Simulation summary

With r2SCAN, we obtain for trigonal PdRuF6 (#163) a bandgap pressure coefficient α_P of 6.7 meV/GPa, a computed bandgap volume deformation potential α_V of -0.32 eV, a computed direct-gap volume deformation potential a_V of -0.19 eV, a relative change in magnetic moment per unit volumetric strain, (dM/M)/(dV/V) of 0.15 and a bulk modulus of 47.3 GPa. Calculations on cubic InAl3P4 (#215) with r2SCAN yield a bandgap pressure coefficient α_P of -13.9 meV/GPa, a computed bandgap volume deformation potential α_V of 1.18 eV, a computed direct-gap volume deformation potential a_V of 1.18 eV and a bulk modulus of 84.6 GPa. With r2SCAN, we obtain for hexagonal V3SiS6 (#193) a bandgap pressure coefficient α_P of -12.9 meV/GPa, a computed bandgap volume deformation potential α_V of 0.88 eV, a computed direct-gap volume deformation potential a_V of -3.89 eV, a relative change in magnetic moment per unit volumetric strain, (dM/M)/(dV/V) of 1.54 and a bulk modulus of 68.5 GPa. With r2SCAN+rVV10, we obtain for triclinic C18H22Br4Hg2S2 (#2) a bandgap pressure coefficient α_P of -43.6 meV/GPa, a computed bandgap volume deformation potential α_V of 0.56 eV, a computed direct-gap volume deformation potential a_V of 0.47 eV and a bulk modulus of 12.8 GPa. Calculations on monoclinic IrBiAs (#14) with r2SCAN yield a bandgap pressure coefficient α_P of 14.7 meV/GPa, a computed bandgap volume deformation potential α_V of -1.91 eV, a computed direct-gap volume deformation potential a_V of -2.03 eV and a bulk modulus of 130 GPa. Calculations on monoclinic C6H4BrCu2N5 (#9) with r2SCAN+rVV10 yield a bandgap pressure coefficient α_P of -27.4 meV/GPa, a computed bandgap volume deformation potential α_V of 0.61 eV, a computed direct-gap volume deformation potential a_V of -0.40 eV and a bulk modulus of 22.3 GPa. Calculations on orthorhombic RbY(SeO3)2 (#62) with r2SCAN yield a bandgap pressure coefficient α_P of -85.2 meV/GPa, a computed bandgap volume deformation potential α_V of 1.95 eV, a computed direct-gap volume deformation potential a_V of 2.26 eV and a bulk modulus of 22.9 GPa. Calculations on orthorhombic Ba2MgAsP (#36) with r2SCAN+rVV10 yield a bandgap pressure coefficient α_P of -19.8 meV/GPa, a computed bandgap volume deformation potential α_V of 0.80 eV and a bulk modulus of 40.3 GPa. Calculations on monoclinic PtAu(SO4)2 (#12) with r2SCAN yield a bandgap pressure coefficient α_P of -65.5 meV/GPa, a computed bandgap volume deformation potential α_V of 1.78 eV, a relative change in magnetic moment per unit volumetric strain, (dM/M)/(dV/V) of 0.12 and a bulk modulus of 27.2 GPa. With r2SCAN+rVV10, we obtain for triclinic C11H11AgN2O3S (#2) a bandgap pressure coefficient α_P of -90.8 meV/GPa, a computed bandgap volume deformation potential α_V of 1.50 eV, a computed direct-gap volume deformation potential a_V of 1.50 eV and a bulk modulus of 16.5 GPa. Calculations on CaTiF6 (Fm-3m) with r2SCAN yield a bandgap pressure coefficient α_P of 37.7 meV/GPa, a computed bandgap volume deformation potential α_V of -2.41 eV, a computed direct-gap volume deformation potential a_V of -2.41 eV and a bulk modulus of 63.8 GPa. Measurements on CaTiF6 (Fm-3m) find a bulk modulus of 29 GPa (powder, 295 K, high-pressure X-ray diffraction). With r2SCAN, we obtain for monoclinic BaP3 (#12) a bandgap pressure coefficient α_P of -49.7 meV/GPa, a computed bandgap volume deformation potential α_V of 2.23 eV, a computed direct-gap volume deformation potential a_V of 1.90 eV and a bulk modulus of 44.9 GPa.